YScGaN₃ (space group Imm2); DFT-r2SCAN; computed E_g: 1.34 eV
KAgO (space group I4/mmm); DFT-r2SCAN; m_e*: 0.62 m₀
Cd₂SbI (space group P-6m2), at 0.5 GPa; PBEsol+SOC; average volume per atom: 28.7 Å3/atom
tin disulfide (SnS₂) (space group Fd-3m); PBE+D3(BJ) (remark: doubtful); mean high-frequency relative permittivity: 7.367 [measured: SnS2 (P-3m1): electronic permittivity 5.7 (along c, infrared reflectivity)]
ordered RuGe₀.₅Si₀.₅ (space group P2₁), +1.5% biaxial strain in the (001) plane, other dimensions held; DFT-PBE (remark: doubtful: the gap is so narrow that the bands may be crossed or inverted); computed E_g: 0.11 eV [measured: unstrained RuGe0.5Si0.5 (alloy, P213): band gap 0.2 eV (electrical transport)]
ordered W₀.₃₇₅Mo₀.₆₂₅N (space group P-3m1); vdW-DF-C09; mean density of states in a window of roughly ±0.4 eV centred on E_F: 0.380 states/eV per atom
Zn2InGaO5 (space group P63/mmc); HSE06@PBE; computed direct gap E_g,dir: 2.886 eV [measured: band gap 3.23 eV (powder, optical gap)]
CoPd (space group P-6m2), -1.5% uniaxial strain along [0001]; DFT-PBEsol; avg. transverse strain ε_T: 0.405 %